Computed values

## MgB₄ (space group Pnma)
MACE-MPA-0 (a learned potential that was trained on PBE), at its own relaxed structure and not DFT's results
atomic volume: 8.9 Å3/atom
experimental value: volume = 9.04 Å³/atom (diffraction)

## Ba₃Ta₂Se₉ (space group P2₁/c)
HSE06 results
atomic volume: 29.4 Å3/atom
experimental value: volume = 28.37 Å³/atom (273 K, diffraction)

## ordered In₀.₅Al₀.₅P (space group I4̄2d)
vdW-DF2 results
atomic volume: 24.6 Å3/atom

## Li2Pt3B (space group P4332)
r²SCAN0 results
atomic volume: 12.8 Å3/atom
experimental value: volume = 12.84 Å³/atom (diffraction)